DFT results

GAM gives CaLu2ZrO6 (R3, No. 146) an average volume per atom of 14 A^3/atom.
BEEF-vdW predicts that CsYMnCl6 (P312, No. 149) has a net magnetization of 0.6 μ_B/atom.
PBEsol predicts that lithium thioantimonate(III) (Li3SbS3) (R-3, No. 148) (biaxially strained by -1% in the (0001) plane) (remark: doubtful) has an electron effective mass of 0.75 m_e.
r²SCAN gives Co3Ga2Ge2 (R-3m, No. 166) a density of states N(E) averaged over approximately EF ± 0.2 eV of 0.243 states/eV per atom.
LDA gives NiAl2 (Fm-3m, No. 225) (with the lattice vectors of NiSi2) a K0 of 207 GPa.
r2SCAN+D3(BJ) predicts that C8H20Cu2I2N4S4 (P-1) has an average volume per atom of 12 A^3/atom. In the lab, it shows a volume of 12.75 Å³/atom (296 K, diffraction).
PBEsol predicts that In3S4 (Cmmm, No. 65) has a density of states N(E) averaged over approximately EF ± 0.2 eV of 0.135 states/eV per atom, a Hill-averaged shear modulus GH of 34.18 GPa, a polycrystalline Young's modulus (Hill) of 85.80 GPa, a ν (Hill average) of 0.255, a longitudinal acoustic velocity (polycrystalline average) of 4.547 km/s and a shear sound speed (polycrystalline) of 2.607 km/s.
PBEsol gives ZrV2S4 (Cm, No. 8) a net magnetization of 0.1 μ_B/atom.
HSE06@PBE predicts that HfZr3O8 (P1, No. 1) (+1.5% biaxial strain in (001), no Poisson relaxation) has a computed Eg of 5.8 eV.
r2SCAN+D3(BJ) gives HfTiS2Se2 (P-3m1, No. 164) (biaxially strained by -1% in the (0001) plane) a density of states N(E) averaged over approximately EF ± 0.2 eV of 0.204 states/eV per atom, a strain energy of 2.380 meV atom⁻¹ and a direction-averaged in-plane stress σip (positive for tension) of -1.626 GPa.
AM05 gives BaPtN (P4_2/mmc, No. 131) (remark: doubtful: it includes the strain energy of another functional's geometry) an E_f of -0.6 eV/atom.
r²SCAN gives Nb7Ni6 μ phase (+2% strain applied along the [1-100] axis) a density of states N(E) averaged over approximately EF ± 0.4 eV of 1.008 states/eV per atom, a strain energy of 4.231 meV atom⁻¹ and a uniaxial stress (tension positive) of 5.066 GPa.
PBEsol+SOC gives RuCoCuAl (P4mm, No. 99) a computed Eg of 0.0 eV.
r2SCAN+D3(BJ) gives C2H4Sb4 (P2_1/c, No. 14) (+2% biaxial strain in (010), no Poisson relaxation) a mean distance to the closest neighbouring atom of 1.910 angstrom, a shortest C–neighbor distance in the first coordination shell of 2.143 angstrom and a maximum first-shell C–neighbour separation r_max of 2.311 angstrom.
r²SCAN predicts that Ni6InGaN (P4_2/mmc, No. 131) has an E_f of -0.2 eV/atom.
r2SCAN+rVV10 predicts that WOBr2I2 (P-1, No. 2) (P-1-ordered, unlike-pair fraction 71%) has an average volume per atom of 29 A^3/atom.